Calculated properties

Formula, Space group, System, lab value, Method, Remark, Result
orthorhombic TaPd2, Immm, "Sb_Pd center, 1 out of 18", -, GGA-PBEsol, -, substitution energy 0.73 eV
tetragonal WO3, P4/ncc, -, WO3 (phase not stated): band gap 2.8 eV (orthorhombic), WC, -, calculated largest gap near EF 1.032 eV; calculated highest occupied to lowest unoccupied eigenvalue gap 1.032 eV
TaNb3Mo, P-1, -, -, GGA-PBEsol, -, incompressibility 203 GPa
rhombohedral BaOsF6, R-3m, "(11-20)-oriented surface, 11.3 Å thick layer", -, SevenNet-l3i5+D3(BJ) (machine-learned potential), -, surface energy σ 0.36 J/m^2
monoclinic La3Ru2Cu4, C2/m, -, -, HSE, -, calculated band gap 0.00 eV
tetragonal Nb4N5, I4/m, "P_N center (5-fold site), 1 out of 20", -, r²SCAN, -, cell parameter a 6.918 angstrom; c 4.332 angstrom; average distance from the impurity site to the 5 nearest atoms 2.419 angstrom; relative change in volume per atom 2.337 %
tetragonal LaPt2ZnSi, P4/nmm, "Al_Zn center, 25% Al-doped", -, HSE, -, N(E) within ~0.4 eV of EF 0.551 states/eV per atom
cubic Sr2TiAlO6, Fm-3m, "Vac_Ti[0] center, supercell of 40 atoms", -, MS1, -, N(E) within ~0.4 eV of EF 0.732 states/eV per atom
monoclinic CdHgSe2, Cm, -, -, r²SCAN, -, ΔHf -0.50 eV atom⁻¹
trigonal TaFeTe2, P3m1, "2D sheet, thickness of 3 layers", -, TASK, doubtful, work function Φ 3.82 eV
trigonal Ag2CrO2, P-3m1, -, -, MS-B86bl, -, net spin moment 0.55 Bohr magnetons per atom
orthorhombic LiSrBi, Pnma, "(100)-oriented surface, 12.1 Å thick layer", -, GGA-PBEsol, -, ionization energy 3.60 eV
perovskite calcium tin oxide, -, "S_O center (next to 2 Ca and 2 Sn), 1 out of 24", undoped CaSnO3 (Pnma): optical gap 4.44 eV (at an unstated temperature), r2SCAN+D3(BJ), -, calculated largest gap near EF 2.640 eV; calculated highest occupied to lowest unoccupied eigenvalue gap 2.640 eV
orthorhombic CdZn2S3, Imm2, "(100)-oriented surface, 3.9 Å thick layer", -, rev-vdW-DF2, -, calculated minimum direct energy gap 2.465 eV
hexagonal SnAsSe3, P63mc, "2D sheet, thickness of 2 layers", -, r2SCAN+D3(BJ), -, work function Φ 5.12 eV
monoclinic Sr2HfPbO6, P21/c, "F_O center (site 2 of 3), 1 out of 24", -, HSE, -, calculated largest gap near EF 2.534 eV; calculated highest occupied to lowest unoccupied eigenvalue gap 0.000 eV
hexagonal SrPtGa, P-6m2, -, -, DFT-LDA, -, N(E) within ~0.4 eV of EF 0.625 states/eV per atom
orthorhombic Cu2CdSnSe2Te2, Fmm2, -, -, r²SCAN, -, volume 27.4 Å^3/atom
rhombohedral LaNiSi2, R-3m, "(11-20)-oriented surface, 7.8 Å thick layer", -, DFT-LDA, -, N(E) within ~0.2 eV of EF 0.430 states/eV per atom
cubic Ir2AuTe4, Fd-3m, "Vac_Ir[0] center, 56-atom simulation cell, with respect to the elemental phases", -, optB86b-vdW, doubtful: it includes the strain energy of another functional's geometry, defect formation energy 1.43 eV
monoclinic NiCu2Sn4, C2/m, "(001)-oriented surface, 15.4 Å thick layer", -, HSE, doubtful, work function Φ 4.12 eV
double perovskite strontium aluminum tantalate, Fm-3m, "Cu_Ta center, 1 out of 4", -, HSE, -, calculated largest gap near EF 3.968 eV; calculated highest occupied to lowest unoccupied eigenvalue gap 1.149 eV
tetragonal BaCoSi, P4/nmm, "Vac_Si[0] center, supercell of 24 atoms", -, r²SCAN, doubtful, total spin moment ms of the cell 4.179 μB
monoclinic Sn2PtS6, C2/m, "2D sheet, thickness of 2 layers", -, HSE12s, -, E_vac − E_CBM 4.65 eV